Computed values

SevenNet-0 (machine-learned potential) predicts that Nb2O3Se in P3m1, no. 156 (remark: doubtful: it includes the strain energy of another functional's geometry) has a heat of formation of -1.82 eV atom⁻¹.
PBEsol predicts that Y2SiWO8 in I-4 (+1.5% uniaxial strain along [001], other dimensions held) has an average nearest-neighbour interatomic distance of 1.834 Å, a smallest first-neighbour distance of yttrium of 2.274 Å and a longest Y bond length in the first coordination shell of 2.443 Å.
LDA gives Ga3AsSb2 in I-4m2 (+1.5% biaxial strain in the (001) plane) an E_strain of 3.078 meV per atom and an average in-plane stress (tensile positive) of 1.336 GPa.
SCAN gives PbSnTe2 in R-3m, no. 166 a mean atomic volume of 33.1 Å^3/atom.
PBEsol predicts that rock-salt SnTe (remark: doubtful) has a Hill-averaged Poisson ratio of 0.232. When SnTe (Fm-3m) is measured, the Poisson's ratio is 0.3 (ultrasonic pulse echo).
CHGNet 0.3.0 (machine-learned potential) gives Cu3Ni in R-3m, no. 166 ((0001) biaxial strain, ε = -1%) an E_strain of 1.952 meV per atom and an average in-plane stress (tensile positive) of -2.711 GPa.
PET-OMat-S+D3(BJ) (machine-learned potential) predicts that ordered In0.5Ga0.5P in P3m1, no. 156 (uniaxially strained by -1.6% along [0001]) has a mean atomic volume of 22.6 Å^3/atom.
r2SCANh gives AgCl5Li4 in I4/mmm, no. 139 a computed smallest direct gap of 5.244 eV.
PBEsol gives TiNbAl6 in Cmmm (-0.5% uniaxial strain along [100]) a density of states N(E) averaged over approximately EF ± 0.2 eV of 0.312 states/eV per atom, an E_strain of 0.381 meV per atom and a uniaxial stress σ (positive in tension) of -1.510 GPa.
r2SCAN gives PtFeSn2O6 in Cmmm a net magnetization of 0.40 Bohr magnetons per atom.
PBEsol predicts that Ba2ZrPbO6 in P4/mmm (remark: doubtful) has a hole eff. mass (directional harmonic avg.) of 1.023 m₀.
PBE predicts that a nanosheet of Cd2ISb (remark: doubtful: the gap is so narrow that the bands may be crossed or inverted) has a computed band-gap energy of 0.10 eV.
r2SCAN gives AlBiO4 in I-4, no. 82 (remark: doubtful: it includes the strain energy of another functional's geometry) a heat of formation of -1.63 eV atom⁻¹.
PBE+D3(BJ) gives Mg2PI in R3m (remark: without LO-TO splitting) a maximum zone-center phonon frequency (no LO-TO splitting) of 412 cm-1.
PET-OMAD-S+D3(BJ) (machine-learned potential) predicts that SSb4Se2Te3 in Cm, no. 8 ((001) biaxial strain, ε = -2%) has a mean atomic volume of 26.4 Å^3/atom.
PET-MAD-S 1.6 (machine-learned potential) gives AlGa2In3P6 in P3m1, no. 156 a VRH shear modulus G of 38.42 GPa, an E_Hill of 97.92 GPa, a c11 of 125.6 GPa, a c12 of 51.12 GPa, a c13 of 34.77 GPa and a c33 of 158.9 GPa.
r2SCAN gives delafossite CuInO2 in R-3m, no. 166 ((11-20) biaxial strain, ε = +1.6%) (remark: without LO-TO splitting) a maximum zone-center phonon frequency (no LO-TO splitting) of 642 cm-1. In experiments on unstrained CuInO2 (3-layer polytype, R-3m), the highest zone-centre phonon is 678 cm⁻¹ (powder, Raman).
GFN1-xTB (tight binding) gives ordered Sn0.4Ge0.6 in Cm, no. 8 ((001) biaxial strain, ε = +1.5%) an E_strain of 3.677 meV per atom and an average in-plane stress (tensile positive) of 1.390 GPa.
MACE-MPA-0 (machine-learned potential) predicts that CKPTi2 in P4mm, no. 99 ((110) biaxial strain, ε = -1.5%) has a minimum optical phonon frequency ω_min at the Γ point (imaginary modes negative) of 93.10 cm-1.
SCAN gives Hf2ZrCN in R3m a density of states N(E) averaged over approximately EF ± 0.2 eV of 0.693 states/eV per atom.
GFN1-xTB (tight binding) gives ordered GaP0.5As0.5 in C2, no. 5 a minimum optical phonon frequency ω_min at the Γ point (imaginary modes negative) of 66.77 cm-1.
AM05 predicts that rhombohedral Bi in R-3m, no. 166 (uniaxially strained by +1.5% along [1-100]) has an E_strain of 1.179 meV per atom and a uniaxial stress σ (positive in tension) of 0.715 GPa.
PBE predicts that RuSbTa in F-43m, no. 216 has a Hill-averaged Poisson ratio of 0.324, a longitudinal sound speed in the polycrystalline material of 4.890 km s⁻¹, a shear sound speed (polycrystalline) of 2.494 km s⁻¹ and a Debye temperature from elastic wave velocities of 308.1 K.
HSE06@PBE gives CdPbSSe in P3m1, no. 156 a computed smallest direct gap of 1.291 eV.
HSE06 predicts that LuO3V in Pm-3m, no. 221 (same cell size and shape as PrVO3) (remark: doubtful) has a maximum local spin moment of 1.397 μ_B. As measured, unstrained LuO3V (distorted perovskite, Pnma) has an ordered moment of 1.18 μB (for V, 4.2 K, neutron diffraction).
LDA gives AlInN4Sc2 in Pmmm, no. 47 an electron effective mass m* of 0.26 m₀.
rigid-ion Morse (force field) predicts that cubic CaO3Ti in Pm-3m, no. 221 (at p = 16 GPa) has a mean atomic volume of 10.6 Å^3/atom. When CaO3Ti (Pnma) at ambient pressure is measured, the volume is 11.17 Å³/atom (298 K, diffraction).
MEAM (force field) predicts that Co3Fe2Ni3 in P-4m2, no. 115 (under biaxial strain of +1% in the (001) plane, other dimensions fixed) has an E_strain of 3.021 meV per atom and an average in-plane stress (tensile positive) of 4.182 GPa.
PBEsol gives Au3Sn2Cu2Al2 in P3m1 a mean atomic volume of 18.2 Å^3/atom.
PET-OMAD-S (machine-learned potential) predicts that wurtzite InP in P6_3mc, no. 186 has a VRH shear modulus G of 29.91 GPa, an E_Hill of 77.56 GPa, a c11 of 106.0 GPa, a c12 of 48.17 GPa, a c13 of 36.09 GPa and a c33 of 119.3 GPa. In experiments on InP (F-43m), the shear modulus is 33 GPa and the Young's modulus is 89 GPa.
PBE predicts that In3GaTe2Se2 in F222 (+1% biaxial strain in the (100) plane) has a cell parameter a of 7.002 Å, a b-axis length of 11.77 Å, a length of lattice vector c of 11.88 Å, a ρ of 5.613 g/cm3, an average nearest-neighbour interatomic distance of 2.911 Å and a smallest first-neighbour distance of tellurium of 2.840 Å.
PET-OMat-S (machine-learned potential) predicts that C4NbTaW2 in P2/m, no. 10 (under biaxial strain of +1% in the (100) plane, other dimensions fixed) has an E_strain of 4.926 meV per atom and an average in-plane stress (tensile positive) of 7.080 GPa.